hafnium monocarbide in Fm-3m, No. 225, lattice fixed to that of NbC
functional: GGA-PBE
remark: doubtful
bulk modulus: 363 GPa
experimental value: unstrained HfC (Fm-3m): bulk modulus = 242 GPa (room-temperature experiment of Brown et al. 1966)

Zn$_2$Nb in Fd-3m, No. 227
functional: GGA-PBEsol
bulk modulus: 160 GPa

bcc metallic lithium, starting from a body-centered cubic lattice
functional: GGA-PBEsol
bulk modulus: 14 GPa
experimental value: bulk modulus = 12 GPa (bcc)

titanium orthosilicate in Cmmm, No. 65
functional: GGA-PBE
bulk modulus: 236 GPa

Ni$_8$CoFe$_3$ in Pmmm, No. 47
functional: MACE-MPA-0 (machine-learned potential)
bulk modulus: 207 GPa

lead metastannate in Pm-3m, No. 221, lattice fixed to that of BaSnO$_3$
functional: GGA-PBEsol
bulk modulus: 118 GPa

Al$_2$RhRu in P4/mmm, No. 123
functional: GGA-PBEsol
bulk modulus: 218 GPa

wurtzite magnesium telluride
functional: SevenNet-l3i5 (machine-learned potential)
bulk modulus: 31 GPa

SrInN in P4$_2$/mmc, No. 131, lattice fixed to that of LiSrN
functional: PET-MAD-S 1.6 (machine-learned potential)
bulk modulus: 136 GPa

rock salt zirconium mononitride
functional: GGA-PBEsol
bulk modulus: 270 GPa
experimental value: bulk modulus = 248 GPa

AgPbAs in P42/mmc
functional: GGA-PBEsol
bulk modulus: 46 GPa

iron monosilicide in P2$_1$3, No. 198, lattice fixed to that of RuSi
functional: GGA-PBEsol
bulk modulus: 76 GPa
experimental value: unstrained FeSi (B20, P213): bulk modulus = 160 GPa (powder, neutron diffraction)

WZ indium(III) phosphide
functional: GGA-PBEsol
bulk modulus: 67 GPa
experimental value: InP (F-43m): bulk modulus = 71 GPa (from measured elastic constants)

cubic perovskite TaSrO$_3$
functional: MACE-MPA-0 (machine-learned potential)
bulk modulus: 183 GPa

SnPbGe2 in P-4m2
functional: GGA-PBE
bulk modulus: 40 GPa

nickel
functional: GGA-PBEsol
bulk modulus: 225 GPa
experimental value: bulk modulus = 187.6 GPa (0 K)

Ba$_2$O$_3$ in I4$_1$md, No. 109
functional: GGA-PBE
bulk modulus: 55 GPa

MnK$_2$PI in Ima2, No. 46
functional: MACE-MPA-0 (machine-learned potential)
remark: not the ground state
bulk modulus: 18 GPa

TiSnPb$_2$O$_6$ in P4mm, No. 99
functional: GGA-PBE
bulk modulus: 85 GPa

pyrite-type zinc diselenide
functional: GGA-PBEsol
bulk modulus: 68 GPa

BeCd$_2$S$_2$Se in P3m1, No. 156
functional: GGA-PBEsol
bulk modulus: 62 GPa

PtAs in P63/mmc
functional: PET-OMat-S (machine-learned potential)
bulk modulus: 140 GPa

dibarium titanate in I4/mmm, No. 139, lattice fixed to that of Ba$_2$HfO$_4$
functional: optB88-vdW
bulk modulus: 68 GPa

InAgCs$_2$Br$_3$Cl$_3$ in Cmcm, No. 63
functional: GGA-PBEsol
bulk modulus: 25 GPa